LiAg2Cd (Fm-3m)
functional: PBEsol
bulk modulus: 75 GPa

GePbCSn (P-4m2)
functional: PET-OMat-S (machine-learned potential)
elastic constant C44: 32.28 GPa

W2Se3Te, atomically thin sheet, both in-plane lattice constants changed by +0.8%
functional: LDA
remark: doubtful
ionization energy: 4.9 eV

Mg3Zn5O8 (Pm), uniaxial strain ε = -2% along [001]
functional: PET-OMAD-S+D3(BJ) (machine-learned potential)
energy relative to the unstrained cell: 1.494 meV/atom
uniaxial stress, positive in tension: -1.987 GPa

MoTeSe, atomically thin sheet, at the lattice parameters of SnTeSe
functional: PBEsol
work function: 5.0 eV

Li2O (Pn-3m)
functional: PBEsol
remark: without LO-TO splitting
highest zone-center phonon frequency: 754 cm-1
measured: Li2O (antifluorite, Fm-3m): highest zone-centre phonon 520 cm⁻¹ (powder, Raman spectroscopy)

PtTe2, atomically thin sheet
functional: LDA
ionization energy: 4.9 eV

LuO2 (P4/nmm)
functional: PBEsol
formation energy: -2.8 eV/atom

24R-SiC
functional: r²SCAN
remark: doubtful: it includes the strain energy of another functional's geometry
formation energy: -0.4 eV/atom
measured: SiC (phase not stated): formation enthalpy -65.3 kJ/mol (298 K)

InAl6P5As2 (Imm2)
functional: PBEsol
calculated band gap: 1.1 eV

WMo4 (I4/mmm)
functional: PBE
volume: 16 Å³/atom

Tl2Sn2H5Br (P4/mmm), at 1 GPa
functional: r²SCAN
remark: doubtful
density of states within about 0.2 eV of the Fermi level: 0.073 states/eV per atom

ErY3Cr16P4 (P6/mmm)
functional: PBE
formation energy: -0.1 eV/atom

Ag2AuSn (P3m1), (0001)-plane biaxial strain: +1.5%
functional: PBEsol
lattice constant a: 3.075 Å
lattice constant c: 9.295 Å
density: 11.60 g/cm³
mean distance to the nearest neighbour: 2.867 Å
shortest distance from Ag to its first shell of neighbours: 2.825 Å
strain normal to the (0001) plane: -1.845 %

HfZrS2Se2, atomically thin sheet, both in-plane lattice constants changed by -2%
functional: PBE
energy relative to the unstrained cell: 9.183 meV/atom
mean in-plane stress, positive in tension: -1.915 N/m

tetragonal PtS, (001)-plane biaxial strain: +1.5%
functional: GFN1-xTB (tight binding)
remark: doubtful: it relaxed to a cell whose proportions differ from the given one's by over 8%
lowest optical phonon at the zone centre (negative if imaginary): 76.62 cm⁻¹